Compound, Symmetry, Case, Theory, Remark, Result, measured
C15 ZrMo2, Fd-3m, "[110] axis strained by +1.6%, remaining dimensions unchanged", r2SCAN+rVV10, -, density of states within about 0.2 eV of the Fermi energy 0.518 states/eV per atom, -
Ti3Sn, Pm-3m, -, DFT (PBE), -, lowest zone-center optical phonon frequency (negative if imaginary) 156.6 1/cm, -
AgCl, P63mc, -, GW (G₀W₀@LDA), -, calculated bandgap energy 2.94 eV, "AgCl (rock-salt, Fm-3m): band gap = 3.2 eV (300 K, indirect)"
HfTi3O8, Immm, under uniaxial strain of +1.5% in the [010] direction, DFT (PBE), -, distance from O to its farthest first-shell neighbor 2.086 Å; average lateral strain -0.194 %, -
V2RuFe, P4/mmm, biaxially strained by +0.8% in the (100) plane, RPBE, -, magnetic moment 0.31 μB/atom, -
CdZnTe2, R3m, "[11-20] axis strained by +2%, remaining dimensions unchanged", DFT (PBE), -, calculated bandgap energy 0.54 eV, -
MoSTe, Cm, under uniaxial strain of +1.5% in the [001] direction, PBE+D3(BJ), -, strain energy Es 1.925 meV/atom; longitudinal stress in uniaxial tension (+) or compression (−) 2.013 GPa, -
TaNbW2As8, Cm, -, PET-MAD-S 1.6 (machine-learned potential), -, E_f -0.33 eV per atom, -
Ta3NbS10, Cm, -, DFT (PBEsol), -, volume 23.9 Å3/atom, -
Al3PAsSb, P3m1, biaxially strained by -4.5% in the (0001) plane, DFT (r2SCAN), -, cell parameter a 3.897 Å; lattice parameter c 10.28 Å; crystal density 3.792 g/cm^3; nearest-neighbor distance averaged over all atoms 2.418 Å; shortest bond length from Al to its first coordination sphere 2.370 Å; distance from Al to its farthest first-shell neighbor 2.648 Å, -
B-Ta2O5, C2/c, +2.25% biaxial strain in the (010) plane, DFT (r2SCAN), doubtful, CBM effective mass 2.03 m₀, -
cubic LaAlO3, Pm-3m, under uniaxial strain of +1.5% in the [110] direction, DFT (PBE), -, strain energy Es 2.353 meV/atom; longitudinal stress in uniaxial tension (+) or compression (−) 4.725 GPa, -
Fe3Ni5, Pmm2, "+1% biaxial strain in the (001) plane, other dimensions held", MEAM (force field), -, strain energy Es 2.833 meV/atom; mean biaxial stress (tension positive) 3.890 GPa, -
calcite-type InBO3, -, biaxially strained by -1.5% in the (10-10) plane, HSE06@PBE, -, calculated minimum direct band gap 5.258 eV, -
InGaAlAs3, Cm, -, DFT (PBEsol), without LO-TO splitting, highest phonon wavenumber at q = 0 (without LO–TO splitting) 347 1/cm, -
ZrTiNb2Si4, Pmm2, -, DFT (LDA), -, density of states within about 0.2 eV of the Fermi energy 0.509 states/eV per atom, -
CaZrTa2O8, C2, "-1.5% biaxial strain parallel to (100), zero out-of-plane strain", MACE-MPA-0 (machine-learned potential), -, strain energy Es 6.784 meV/atom; mean biaxial stress (tension positive) -6.151 GPa, -
CdZnSeTe, R3m, +1.5% uniaxial strain along [1-100], DFT (LDA), -, lowest zone-center optical phonon frequency (negative if imaginary) 38.29 1/cm, -
Li2NiMn3O8, R-3m, biaxially strained by +1% in the (0001) plane, hybrid DFT (HSE06), not the ground state, largest local magnetic moment (spin contribution) 2.717 μB, "unstrained LiNi0.5Mn1.5O4 (cation-ordered cubic spinel, P4332): ordered moment = 2.8 μB (for Mn, 5 K, neutron powder diffraction)"
GdCuZn, Imm2, -, DFT (LDA), -, magnetic moment 2.37 μB/atom, -
ThCo2, P6/mmm, -, PET-OMat-S (machine-learned potential), -, elastic stiffness constant C44 21.44 GPa; Voigt-Reuss-Hill Poisson ratio ν_VRH 0.364; longitudinal acoustic velocity (polycrystalline average) 3.628 km s⁻¹; polycrystalline transverse sound velocity 1.678 km s⁻¹; Debye temperature derived from elastic moduli 215.3 K, -
laitakarite (Bi4Se3), R-3m, "+1.6% biaxial strain parallel to (0001), zero out-of-plane strain", PBE+D3(BJ), -, strain energy Es 4.935 meV/atom; mean biaxial stress (tension positive) 1.612 GPa, -
ZnGaAlO4, Imma, biaxially strained by -2.4% in the (001) plane, DFT (PBEsol), -, volume 9.7 Å3/atom, -
NaSiVO5, C2/c, -, DFT (r2SCAN), -, largest local magnetic moment (spin contribution) 0.000 μB, -
WSiC2, P63mc, -3% biaxial strain in the (11-20) plane, PET-OMat-S (machine-learned potential), -, volume 11.3 Å3/atom, -
B2NAs, P-6m2, -, rev-vdW-DF2, doubtful, lattice parameter c 6.628 Å, -
GeSi3O8, C2, -, rigid-ion Morse (force field), -, volume 14.5 Å3/atom, -
SiO2, I41/amd, -, PBE+D3(BJ), -, calculated bandgap energy 6.01 eV, SiO2 (amorphous): band gap = 8.9 eV (approximate)
MgNi3O4, R-3m, -, DFT (PBEsol), doubtful, harmonic average of the effective mass of holes over crystal directions 1.095 m₀, -
Al4PAs2Sb, Pmm2, -, DFT (PBE), -, calculated bandgap energy 0.73 eV, -
RbY2CuS4, Cmcm, -, DFT (PBEsol), -, CBM effective mass 0.70 m₀, -
MgCo6Si6, P6/mmm, -, DFT (PBEsol), -, density of states within about 0.4 eV of the Fermi energy 0.526 states/eV per atom, -